C20H12N4NiS8 (P-1): theory against experiment

Volume. Experiment gives 13.13 Å³/atom (293 K, diffraction). Calculations give 12.45 Å³/atom with rVV10, 12.33 Å³/atom with r2SCAN+rVV10 and 12.44 Å³/atom with r2SCAN+D3(BJ).